GFN1-xTB (tight binding) gives MnP-type NiSi (ε_[001] = +1.2%, uniaxial) (remark: doubtful: it relaxed to a cell whose proportions differ from the given one's by over 8%) a minimum optical phonon frequency ω_min at the Γ point (imaginary modes negative) of 72.61 cm⁻¹.

MACE-MPA-0 (machine-learned potential) predicts that GaBP2 in No. 160 (ε_[0001] = +0.5%, uniaxial) has a minimum optical phonon frequency ω_min at the Γ point (imaginary modes negative) of 118.9 cm⁻¹.

PBE predicts that In2NAs in No. 160 (-3% biaxial strain parallel to (0001)) has a minimum optical phonon frequency ω_min at the Γ point (imaginary modes negative) of 51.59 cm⁻¹.

LAK predicts that ordered HfSn0.5Si0.5O4 in No. 119 (+3% biaxial strain parallel to (001)) has an atomic volume of 12.5 Å³ per atom.

PBEsol predicts that ordered Ga0.75Al0.25As in No. 25 (ε_[100] = +3%, uniaxial) has an a-axis lattice constant of 4.130 Å, a lattice constant b of 8.021 Å, a c lattice constant of 5.576 Å, a ρ of 4.816 g/cm^3, a mean nearest-neighbour distance of 2.454 Å and a distance from arsenic to the closest atom in its first coordination shell of 2.452 Å.

r2SCAN+rVV10 gives ordered In0.8Al0.2P in No. 160 (ε_[0001] = +2%, uniaxial) a hole effective mass (harmonic mean over directions) of 0.219 m₀.

PBEsol gives AgP2 in No. 14 an atomic volume of 18.3 Å³ per atom. Experiment gives it a volume of 18.76 Å³/atom (diffraction).

PET-MAD-S 1.6 (machine-learned potential) predicts that TiNbCN in Cm has a minimum optical phonon frequency ω_min at the Γ point (imaginary modes negative) of 133.4 cm⁻¹.

LDA gives ordered Ba0.5Sr0.5VO3 in No. 187 a D(E) averaged from about 0.2 eV below to about 0.2 eV above EF of 0.481 states/eV per atom, a spin polarization near EF of 77.12 % and a maximum local spin moment of 0.253 Bohr magnetons.

revPBE gives BaCaFeNbO6 in No. 216 (with the lattice vectors of SrCaFeNbO6) a magnetic moment of 0.10 μ_B/atom.

rev-vdW-DF2 predicts that PbTiCl6 in No. 146 (+2% biaxial strain parallel to (0001)) has a calculated energy band gap of 2.07 eV.

PBE predicts that Sr3Al2Sn2 in No. 71 (+4.5% biaxial strain parallel to (001)) has a D(E) averaged from about 0.2 eV below to about 0.2 eV above EF of 0.323 states/eV per atom.

r2SCAN predicts that PtBiSb in R3 (-1.5% biaxial strain in the (0001) plane, other dimensions held) has a D(E) averaged from about 0.4 eV below to about 0.4 eV above EF of 0.215 states/eV per atom, an E_strained − E_unstrained of 8.283 meV per atom and a ⟨σ∥⟩ (tension positive) of -3.804 GPa.

PET-OMat-S (machine-learned potential) gives NbN in I41md a Voigt–Reuss–Hill shear modulus of 203.5 GPa, a Hill-averaged Young's modulus of 501.4 GPa, an elastic modulus C11 of 635.2 GPa, an elastic modulus C12 of 176.2 GPa, an elastic modulus C13 of 151.2 GPa and an elastic modulus C33 of 585.5 GPa. When NbN (hexagonal epsilon-NbN, P63/mmc) is measured, the shear modulus is 200.5 GPa (ceramic, 300 K, ultrasonic interferometry). When NbN (hexagonal) is measured, the Young's modulus is 480 GPa.

PBE gives an isolated sheet of CaSnO2 (+0.8% in-plane biaxial strain) an E_vac − E_VBM of 3.84 eV.

Stillinger-Weber (force field) predicts that ordered Cd0.5Hg0.5S0.5Te0.5 in No. 156 (+1.6% biaxial strain parallel to (0001)) has an E_strained − E_unstrained of 4.263 meV per atom and a ⟨σ∥⟩ (tension positive) of 1.469 GPa.

PBE+U gives Cu2MnHfF8 in No. 82 an atomic volume of 12.5 Å³ per atom.

rSCAN gives ordered InGa0.5Al0.5O3 in No. 146 (remark: doubtful: it includes the strain energy of another functional's geometry) an enthalpy of formation of -2.23 eV atom⁻¹.

optB88-vdW+U gives MnSbS3 in No. 148 (-2.4% biaxial strain parallel to (0001)) a magnetic moment of 0.00 μ_B/atom.

r2SCAN predicts that an isolated sheet of PbI2 has an electron band mass of 0.29 m₀.

PBEsol predicts that KCu3VS4 in No. 215 has an atomic volume of 20.5 Å³ per atom.

PBEsol gives Cd2ZnS2Se in No. 44 (remark: doubtful) an εs of 10.2.

MACE-MPA-0 (machine-learned potential) predicts that Mg2PdIn in No. 216 has an enthalpy of formation of -0.36 eV atom⁻¹.

PBE gives tetragonal BaTiO3 (at a pressure of 4 GPa) a relative enthalpy ΔH vs. the Pm-3m polymorph of -4.96 meV per atom.